Experimentally, Si3N4 (cubic spinel (gamma), Fd-3m) at ambient pressure has a = 7.738 Å (powder, quoted from earlier experiment). Experimentally, Si3N4 (cubic spinel, Fd-3m) at ambient pressure has a density of 4 g/cm³ (X-ray density, X-ray diffraction). With DFT-PBE, we obtain for γ-silicon nitride (space group Fd-3m) (under 8 GPa) a lattice constant a of 7.743 Å, a density of 4.014 g/cm³, a mean distance to the nearest neighbour of 1.805 Å, a shortest distance from N to its first shell of neighbours of 1.775 Å, a longest distance from N to its first shell of neighbours of 1.881 Å and a change in volume of -2.548 %.
With DFT-PBE, we obtain for ordered W0.75Mo0.25O3 (space group P4) ((001) biaxial strain, ε = +1.5%) a lattice constant a of 5.371 Å, a density of 6.010 g/cm³, a mean distance to the nearest neighbour of 1.830 Å, a shortest distance from Mo to its first shell of neighbours of 1.727 Å and a longest distance from Mo to its first shell of neighbours of 1.916 Å.
With DFT-PBE, we obtain for WNbTaC3 (space group I4mm) a lattice constant a of 3.146 Å, a lattice constant c of 13.33 Å, a density of 12.43 g/cm³ and a mean distance to the nearest neighbour of 2.197 Å.
Calculations on Al8Cu3Ir (space group C222) ((010) biaxial strain, ε = -1.5%) with DFT (r2SCAN) yield a lattice constant a of 4.787 Å, a lattice constant b of 8.561 Å, a lattice constant c of 8.478 Å, a density of 5.723 g/cm³, a mean distance to the nearest neighbour of 2.503 Å and a shortest distance from Ir to its first shell of neighbours of 2.394 Å.
With DFT-PBEsol, we obtain for Ni2PdCo2 (space group R-3m) a lattice constant a of 2.541 Å, a lattice constant c of 30.68 Å, a density of 9.922 g/cm³, a mean distance to the nearest neighbour of 2.449 Å, a shortest distance from Ni to its first shell of neighbours of 2.426 Å and a longest distance from Ni to its first shell of neighbours of 2.541 Å.
With DFT-PBEsol, we obtain for Mg2CdHgTe4 (space group Cm) (-1.5% biaxial strain in the (001) plane) a lattice constant a of 14.97 Å, a lattice constant b of 4.526 Å, a lattice constant c of 8.017 Å, a density of 5.400 g/cm³, a mean distance to the nearest neighbour of 2.781 Å and a shortest distance from Te to its first shell of neighbours of 2.766 Å.
With DFT-PBEsol, we obtain for CuIrMo2 (space group Pmm2) (under 2 GPa) a lattice constant a of 2.699 Å, a lattice constant b of 4.349 Å, a lattice constant c of 4.747 Å, a density of 13.34 g/cm³, a mean distance to the nearest neighbour of 2.673 Å and a shortest distance from Ir to its first shell of neighbours of 2.662 Å.
Calculations on GaCuFeCr (space group P4mm) (under 4 GPa) with DFT-PBE yield a lattice constant a of 2.892 Å, a lattice constant c of 6.074 Å, a density of 7.880 g/cm³, a mean distance to the nearest neighbour of 2.508 Å, a shortest distance from Ga to its first shell of neighbours of 2.488 Å and a longest distance from Ga to its first shell of neighbours of 2.892 Å.
Calculations on Al2InScN4 (space group Pm) ((100) biaxial strain, ε = +0.5%) with DFT-PBEsol yield a lattice constant a of 5.107 Å, a lattice constant b of 3.308 Å, a lattice constant c of 5.904 Å, a density of 4.491 g/cm³, a mean distance to the nearest neighbour of 1.948 Å and a shortest distance from Sc to its first shell of neighbours of 2.065 Å.
With PBE+D3(BJ), we obtain for BiAuTe2 (space group P3m1) (remark: doubtful) a lattice constant a of 4.459 Å.
With DFT-PBE, we obtain for Au2Ni3Sn2 (space group Cm) a lattice constant a of 11.73 Å, a lattice constant b of 4.073 Å, a lattice constant c of 5.335 Å, a density of 11.28 g/cm³, a mean distance to the nearest neighbour of 2.553 Å and a β of the conventional cell of 111.1 °.
Calculations on Sr4Fe2In2O9 (space group Fmmm) with PBE+U yield a lattice constant a of 8.260 Å, a lattice constant b of 8.602 Å and a lattice constant c of 15.73 Å.
Experiment gives RbMnF3 (Pm-3m) a = 4.25 Å (cubic, X-ray diffraction) and a density of 4.317 g/cm³ (cubic perovskite, 300 K, X-ray density). With DFT-PBEsol, we obtain for perovskite rubidium manganese fluoride (space group Pm-3m) a lattice constant a of 4.207 Å, a density of 4.403 g/cm³ and a mean distance to the nearest neighbour of 2.278 Å.
Calculations on Ta2LiKO6 (space group R32) with DFT-PBE yield a lattice constant a of 5.541 Å, a lattice constant c of 13.84 Å, a density of 6.821 g/cm³ and a mean distance to the nearest neighbour of 2.091 Å.
With DFT-PBEsol, we obtain for Al6CuRu (space group P-6m2) (under 2.5 GPa) a lattice constant a of 4.247 Å, a lattice constant c of 7.620 Å, a density of 4.555 g/cm³, a mean distance to the nearest neighbour of 2.474 Å and a mean distance from the Ru site to its 5 nearest neighbours of 2.464 Å.
When WS2 (P63/mmc) is measured, a = 3.154, c = 12.362 Å (tungstenite) and the density is 7.5 g/cm³ (tungstenite, hexagonal, 283 K). Calculations on tungstenite (tungsten disulfide) (space group P6_3/mmc) with r2SCAN+D3(BJ) yield a lattice constant a of 3.167 Å, a lattice constant c of 12.41 Å, a density of 7.638 g/cm³, a mean distance to the nearest neighbour of 2.404 Å, a shortest distance from S to its first shell of neighbours of 2.404 Å and a longest distance from S to its first shell of neighbours of 2.404 Å.